BeInAlSiS6 (P31, #144) by r2SCAN meta-GGA => net magnetization 0.00 Bohr magnetons per atom
Cu4Sc4O9 (P21/m, #11) by r²SCAN+U => heat of formation -2.56 eV atom⁻¹
χ-WCo3 by r2SCAN meta-GGA => heat of formation 0.09 eV atom⁻¹
Co2O(PO4) (P4122) by HSE06 hybrid DFT => calculated minimum direct energy gap 1.88 eV
TiTaO4 (I41/a, #88) by r²SCAN+U => E(lowest collinear) − E(spin spiral) 0.8 meV per magnetic atom, spin rotation per unit length along the spiral propagation direction 278 ° per nm, pitch length of the magnetic spiral 13 Å, angular deviation δθ from collinearity for the nearest twisted spin pair in the magnetic spiral 43 °
Cu4ZnO3 (P2/m, #10) by r2SCAN meta-GGA => highest magnetic moment on any atom 0.61 Bohr magnetons, μ_0M 0.01 T, magnitude of the spin polarisation of the Fermi-level density of states 23 %, FM stabilisation energy against the most favourable competing order -40.9 meV per magnetic atom
Li2SnS3 (C2/c, #15) by r²SCANh => volume per atom 18.1 Å³ per atom; vs lab value: volume = 18.06 Å³/atom (296 K, diffraction)
MoB2O6 (Pmn21, #31) by r2SCAN meta-GGA => volume per atom 13.2 Å³ per atom
CoFe2In3AlO10 (R3m, #160) by r²SCAN+U => calculated bandgap energy 1.38 eV
AuGe2BO6 (P-1, #2) by r2SCAN meta-GGA => volumetric mass density 6.68 g/cm3, energy relative to competing phases 67 meV atom⁻¹, atomization energy per atom 5.11 eV atom⁻¹
BiGaO3 (Pc, #7) by HSE06 hybrid DFT => maximum IR mode intensity calculated with HSE06 777 km/mol per formula unit, total IR intensity per unit volume (HSE06) 65.07 km/mol per Å³, relative contribution of the most intense peak to the total infrared intensity at the HSE06 level 18 %, highest zone-centre vibrational wavenumber from HSE06, excluding the LO shift 721 cm^-1
Ga2SiS5 (P1, #1) by r²SCAN+rVV10 => volumetric mass density 3.21 g/cm3, energy relative to competing phases 13 meV atom⁻¹, atomization energy per atom 4.06 eV atom⁻¹
Sr5B2C4 (P4/m) by r²SCAN+rVV10 => volumetric mass density 3.75 g/cm3, energy relative to competing phases 216 meV atom⁻¹, atomization energy per atom 4.85 eV atom⁻¹, density of states at the Fermi level 0.27 per eV per atom
CaIn2Sb2 (R-3m, #166) by r²SCAN+rVV10 => volume per atom 31.8 Å³ per atom
BiV3O6 (Pbcm, #57) by r²SCAN+U+rVV10 => heat of formation -2.23 eV atom⁻¹
rutile NiF2 (P42/mnm) by r²SCAN+U => shear elastic modulus 43 GPa, Young's modulus of elasticity 117 GPa; vs lab value: shear modulus = 45.9 GPa (rutile, 300 K, Hill average from single-crystal elastic constants, ultrasonic pulse)
Sc2SiTe5 (P2/m, #10) by r²SCAN+rVV10 => highest magnetic moment on any atom 0.35 Bohr magnetons, μ_0M 0.00 T, FM stabilisation energy against the most favourable competing order -2 meV per magnetic atom
Ta3Re2C3 (I4/mmm, #139) by r2SCAN meta-GGA => volumetric mass density 16.35 g/cm3, atomization energy per atom 8.29 eV atom⁻¹, density of states at the Fermi level 0.228 per eV per atom
HfOs (Pm-3m, #221) by r²SCAN+rVV10 => net magnetization 0.00 Bohr magnetons per atom
ZnGaAlSe4 (I-4, #82) by r²SCAN+rVV10 => net magnetization 0.00 Bohr magnetons per atom
VMnH4 (I41/amd, #141) by r2SCAN meta-GGA => H2 release energy 0.07 eV per molecule, first-stage gravimetric H2 release capacity 0.92 %
AgNbSiS4 (P-1, #2) by r²SCAN+rVV10 => heat of formation -0.82 eV atom⁻¹
CaZn3Fe8O16 (C2, #5), transition: Curie by HSE06 fit to orders, Monte Carlo => Curie temperature T_C from exchange parameters fitted to HSE06 energies of magnetic configurations 245 K
Mn4Al2B4O12Te (I-42m, #121), transition: Néel by HSE06 fit to orders, Monte Carlo => Néel point from a fit to magnetic orders with the HSE06 hybrid functional 16 K